{"formula": "MgPbSnS3", "sg": "P3m1", "case": "(11-20) surface, 4.0 Å film", "xc": "LDA", "remark": "doubtful: it includes the strain energy of another functional's geometry", "surface energy [J/m2]": 0.3}
{"formula": "La6AuGa", "sg": "C2/m", "case": "In substituting for Ga, 1 in 4", "xc": "HISS", "remark": "doubtful: the cells may differ in a second way, such as a distortion that only some of them made, so their differences needn't come from the stated change", "average DOS within approximately ±0.4 eV of the Fermi level [states/eV per atom]": 1.015}
{"formula": "PtNi₂Te₃S₃", "sg": "R3, no. 146", "xc": "r2SCAN+rVV10", "ρ [g/cc]": 7.535, "mean nearest-neighbor separation [angstrom]": 2.419, "cell parameter a [angstrom]": 6.385, "c lattice constant [angstrom]": 14.82, "average distance between S and its 3 nearest neighbours [angstrom]": 2.391}
{"formula": "Ba₈AuN₂", "sg": "C2/m, no. 12", "case": "barium-site strontium (6-fold site), 4.17% Sr", "xc": "HSE06", "average DOS within approximately ±0.4 eV of the Fermi level [states/eV per atom]": 0.694}
{"formula": "ScVP₂O₈", "sg": "C2/m, no. 12", "xc": "r2SCAN", "largest on-site spin moment [μB]": 1.869}
{"formula": "FrLi2As", "case": "(010) film, about 14 Å thick (on the ordered crystal's own axes)", "xc": "HSEsol", "theoretical VBM–CBM gap [eV]": 1.1}
{"formula": "YVN₂", "sg": "P6₃/mmc, no. 194", "case": "(112̄0)-oriented surface, 6.1 Å film", "xc": "PBEsol", "surface energy [J/m2]": 2.2}
{"formula": "TaWS3Se", "sg": "P1", "case": "P substituting for Se (next to 2 Ta and 1 W), 1 in 4", "xc": "HSE06+D3(BJ)", "remark": "doubtful: it includes the strain energy of another functional's geometry", "energy of substitution [eV]": 1.7}
{"formula": "Ba₂Ag₃InAl₄", "sg": "P4̄m2, no. 115", "case": "neutral barium vacancy, 30-atom cell, from the pure elements", "xc": "HSE06", "remark": "doubtful: it includes the strain energy of another functional's geometry", "energy of formation [eV]": 3.3}
{"formula": "Rh₇Al", "sg": "Fm3̄m, no. 225", "case": "rhodium-site copper (next to 2 Al and 10 Rh), 1 in 28", "xc": "r2SCAN", "average DOS within approximately ±0.4 eV of the Fermi level [states/eV per atom]": 0.944}
{"formula": "BeZn₂SeTe₂", "sg": "P3m1, no. 156", "xc": "PBEsol", "second-order elastic constant C13 [GPa]": 32.09, "second-order elastic constant C33 [GPa]": 115.3, "second-order elastic constant C44 [GPa]": 25.51, "VRH Poisson's ratio": 0.281, "longitudinal wave velocity of the polycrystalline aggregate [km/s]": 4.213, "polycrystalline transverse sound velocity [km/s]": 2.326}
{"formula": "SrCu₂O₂", "sg": "Fddd, no. 70", "case": "copper-site gallium, 1 in 12", "xc": "HSE06", "remark": "doubtful: it includes the strain energy of another functional's geometry", "energy of substitution [eV]": 0.4}
{"formula": "ScNbCo₂Sb₂", "sg": "Pmn2₁, no. 31", "case": "(110)-oriented surface, 11.3 Å film", "xc": "r2SCAN+rVV10", "surface energy [J/m2]": 2.3}
{"formula": "PuCl₃", "sg": "P6₃/m, no. 176", "case": "neutral plutonium vacancy, 24-atom cell", "xc": "HSE06", "total magnetic moment per cell [μB]": 22, "largest on-site spin moment [μB]": 4.420}
{"formula": "Sr₃Au₂SnPb₃", "sg": "Cm, no. 8", "xc": "PBEsol", "E_f [eV atom⁻¹]": -0.5}
{"formula": "PbSn₄S₅", "sg": "I4, no. 79", "case": "neutral sulfur vacancy (next to 1 Pb and 5 Sn), 30-atom cell", "xc": "HISS", "remark": "doubtful: the cells may differ in a second way, such as a distortion that only some of them made, so their differences needn't come from the stated change", "theoretical largest gap near EF [eV]": 0.495, "theoretical E_LUMO − E_HOMO [eV]": 0.495}
{"formula": "NiCuAl₃", "sg": "R3m, no. 160", "case": "(112̄0)-oriented surface, 4.2 Å film", "xc": "r2SCAN", "remark": "doubtful", "average DOS within approximately ±0.2 eV of the Fermi level [states/eV per atom]": 0.706}
{"formula": "Hf₂Ge", "sg": "I4/mcm, no. 140", "case": "hafnium-site lanthanum, 1 in 16", "xc": "HSE12s", "average DOS within approximately ±0.4 eV of the Fermi level [states/eV per atom]": 0.379}
{"formula": "cooperite (PtS)", "case": "platinum-site rhodium, 1 in 16", "xc": "PBEsol", "remark": "doubtful: the moment doesn't fit the electron count, so bands are partly filled on this k-mesh", "theoretical largest gap near EF [eV]": 0.252, "theoretical E_LUMO − E_HOMO [eV]": 0.000, "expt.": "undoped PtS (P42/mmc): optical gap = 1.4 eV (at an unstated temperature, by diffuse reflectance)"}
{"formula": "Cs₄RuO₄", "sg": "I4/m, no. 87", "xc": "PBEsol", "remark": "not the ground state; doubtful", "hole eff. mass (directional harmonic avg.) [m0]": 2.900}
{"formula": "Sc₃HfSn₂C₂", "sg": "P3m1, no. 156", "xc": "r2SCAN", "average DOS within approximately ±0.2 eV of the Fermi level [states/eV per atom]": 0.323}
{"formula": "Y₂ZnAl", "sg": "P4/mmm, no. 123", "xc": "HSE12s", "average DOS within approximately ±0.4 eV of the Fermi level [states/eV per atom]": 0.493}
{"formula": "VPt3", "sg": "P21/m", "xc": "MEAM (force field)", "mean atomic volume [Å^3/atom]": 15, "expt.": "VPt3 (Pm-3m): volume = 14.49 Å³/atom (diffraction)"}
{"formula": "Pt5Ag", "sg": "P4/mmm", "case": "neutral Pt vacancy (site 1 of 3), 24-atom cell", "xc": "r2SCAN", "average DOS within approximately ±0.4 eV of the Fermi level [states/eV per atom]": 1.004}
{"formula": "Co₂Pd₂PtMn₄", "sg": "C2/m, no. 12", "xc": "r2SCAN", "average DOS within approximately ±0.4 eV of the Fermi level [states/eV per atom]": 0.664, "near-EF spin polarization [%]": -26.12, "largest on-site spin moment [μB]": 3.737}
{"formula": "BeZn3Te4", "sg": "P-43m", "xc": "PBEsol", "isotropic shear modulus μ (Hill approximation) [GPa]": 27.36, "Hill Young's modulus EH [GPa]": 70.04, "second-order elastic constant C11 [GPa]": 77.70, "second-order elastic constant C12 [GPa]": 40.71, "second-order elastic constant C44 [GPa]": 35.58, "VRH Poisson's ratio": 0.280}
{"formula": "PdFeCl₄", "sg": "I4̄, no. 82", "case": "iron-site chromium, 1 in 4", "xc": "PET-OMat-S (machine-learned potential)", "energy of substitution [eV]": -0.2}
{"formula": "CsHSe", "sg": "P21/m", "xc": "HSE06", "theoretical VBM–CBM gap [eV]": 3.7}
{"formula": "ScCoGe", "sg": "P6̄2m, no. 189", "case": "(101̄0)-oriented surface, 22.0 Å film", "xc": "r2SCAN", "E_vac − EF [eV]": 3.6}
{"formula": "CaLu2Po4", "sg": "P2/m", "xc": "BEEF-vdW", "theoretical largest gap near EF [eV]": 0.554, "theoretical E_LUMO − E_HOMO [eV]": 0.554}
{"formula": "Sc₃Ru₂In₃", "sg": "P31m, no. 157", "case": "neutral indium on the scandium site, 24-atom cell", "xc": "HSE12s", "average DOS within approximately ±0.4 eV of the Fermi level [states/eV per atom]": 0.514}
{"formula": "Hg₂ZnSe₃", "sg": "P3m1, no. 156", "case": "(112̄0)-oriented surface, 4.2 Å film", "xc": "HSE06", "VBM depth below vacuum [eV]": 6.0}